Calculations on V6NiSn (Pm-3) with SevenNet-l3i5 (machine-learned potential) yield a shear modulus (Hill average) of 34.74 GPa, a Young's modulus (Hill average) of 96.94 GPa, an elastic constant C11 of 185.4 GPa, an elastic constant C12 of 138.7 GPa, an elastic constant C44 of 45.30 GPa and a Poisson's ratio (Hill average) of 0.395.

With SOGGA11, we obtain for Mn2Ni3 (R-3m) (remark: doubtful: the run may have ended in a false, metastable or unconverged electronic or spin state) a magnetic moment of 0.00 μB/atom.

Calculations on permingeatite (Cu3SbSe4) (-2.25% biaxial strain in the (110) plane) with r2SCAN yield a volume of 22.1 Å³/atom. When unstrained Cu3SbSe4 (I-42m) is measured, the volume is 22.59 Å³/atom (diffraction).

With LDA, we obtain for C12H4P2Se2 (P-1) (remark: doubtful: it includes the strain energy of another functional's geometry) a formation energy of 0.59 eV/atom.

Calculations on Al5N2P2Bi (I-4m2) with r2SCAN (remark: doubtful) yield a density of states within about 0.2 eV of the Fermi level of 0.247 states/eV per atom.

Calculations on orthorhombic CaZrO3 (Pnma) (+0.8% biaxial strain in the (010) plane) with SevenNet-l3i5+D3(BJ) (machine-learned potential) yield an energy relative to the unstrained cell of 1.723 meV/atom and a mean in-plane stress, positive in tension of 2.634 GPa.

Calculations on Ta2Ru7Co (P3m1) with HSE06 yield a calculated band gap of 0.00 eV.

With r2SCAN, we obtain for Hf2Ir2CoNiAl2 (P-4m2) (+2% uniaxial strain along [100]) a magnetic moment of 0.15 μB/atom.

With PBEsol, we obtain for Zr8Zn4InGa3 (Immm) (-1.5% biaxial strain in the (010) plane) a calculated band gap of 0.00 eV.

With PBEsol+DMFT, we obtain for Ta7Mo (P4/mmm) a largest lasting moment of a d shell in the paramagnet of 0.054 μB, a largest instantaneous moment of a d shell of 1.742 μB and a mass enhancement of the quasiparticles of 1.012.

With r2SCAN, we obtain for TiNb5Ga2C2 (Amm2) a density of states within about 0.2 eV of the Fermi level of 0.447 states/eV per atom, a shear modulus (Hill average) of 104.1 GPa, a Young's modulus (Hill average) of 265.8 GPa, a Poisson's ratio (Hill average) of 0.277, a longitudinal speed of sound in a polycrystal of 6.657 km/s and a transverse speed of sound in a polycrystal of 3.696 km/s.

With r2SCAN, we obtain for SrCaIrGaO6 (Cm) (+1% uniaxial strain along [001]) a lattice constant a of 9.493 Å, a lattice constant b of 5.458 Å, a lattice constant c of 5.604 Å, a density of 6.862 g/cm³, a mean distance to the nearest neighbour of 2.057 Å and a shortest distance from Sr to its first shell of neighbours of 2.441 Å.

Calculations on 33R-SiC (R3m) with PET-OMAD-S (machine-learned potential) yield a volume of 10.3 Å³/atom. When SiC (P3m1) is measured, the volume is 10.34 Å³/atom (diffraction).

Calculations on Mg5Ni6Al (Immm) with mBEEF (remark: doubtful: it includes the strain energy of another functional's geometry) yield a formation energy of -0.29 eV/atom.

Calculations on BeCd6S7 (R3m) with PBEsol yield a formation energy of -0.62 eV/atom.

Calculations on BaSrAu3Pb4As (Pmm2) (on the lattice of BaSrAu3Al4As) with PBEsol yield a calculated band gap of 0.00 eV.

Calculations on Ti2V4MoWC4 (Cm) with BEEF-vdW yield a density of states within about 0.4 eV of the Fermi level of 0.601 states/eV per atom.

Calculations on Ta2Al3 (Cmcm) (at 20 GPa) with r2SCAN yield a volume of 14.6 Å³/atom.

With r²SCAN+rVV10, we obtain for Ge6TiTe8 (R-3) a formation energy of -0.12 eV/atom.

With rev-vdW-DF2, we obtain for laitakarite (Bi4Se3) (R-3m) a formation energy of -0.28 eV/atom.

Calculations on VAu2 (Cmcm) (-1.5% biaxial strain in the (001) plane, other dimensions held) with r2SCAN yield a magnetic moment of 0.00 μB/atom.

Calculations on Mo2O2ICl7 (P1) (+1.5% biaxial strain in the (100) plane, other dimensions held) with TPSSh yield a calculated band gap of 1.22 eV.

With r2SCAN, we obtain for HfMo6P4 (P-6m2) a bulk modulus of 242 GPa.

With HSEsol+SOC, we obtain for MgZrCoRh (P-42m) (on the lattice of MgZrRuRh) a density of states within about 0.4 eV of the Fermi level of 0.272 states/eV per atom.

With PBEsol, we obtain for IrCr2SbO8 (Cmmm) (on the lattice of IrCr2BiO8) a density of states within about 0.4 eV of the Fermi level of 0.287 states/eV per atom, a spin polarisation near the Fermi level of 76.26 % and a largest spin moment on one atom of 2.379 μB.

With r2SCAN, we obtain for AgCu2In4 (R-3m) a density of states within about 0.2 eV of the Fermi level of 0.346 states/eV per atom, a shear modulus (Hill average) of 26.52 GPa, a Young's modulus (Hill average) of 70.72 GPa, an elastic constant C11 of 98.65 GPa, an elastic constant C12 of 57.73 GPa and an elastic constant C13 of 50.69 GPa.

Calculations on SO2Cl2 (Fdd2) (at 1 GPa) with r²SCAN+rVV10 (remark: doubtful) yield a hole mass (harmonic mean over directions) of 5.876 m_e.

Calculations on Pt3SSe3Te2 (Cm) with mBEEF (remark: doubtful: it includes the strain energy of another functional's geometry) yield a formation energy of -0.36 eV/atom.

Calculations on SrSnS2 (Pmc21) with PBEsol yield a bulk modulus of 44 GPa.

Calculations on MgMoN2 (P63/mmc) (+4.5% shear strain between [11-20] and [0001]) with mTASK yield a median energy of the optical transitions of 5.399 eV.

With vdW-DF-C09, we obtain for RuI3 (P63/mcm) a volume of 30.8 Å³/atom.

With HSE06, we obtain for Pd6NiBi (P4/mmm) (-2% uniaxial strain along [001]) a density of states within about 0.2 eV of the Fermi level of 0.402 states/eV per atom, a spin polarisation near the Fermi level of -22.64 % and a largest spin moment on one atom of 1.526 μB.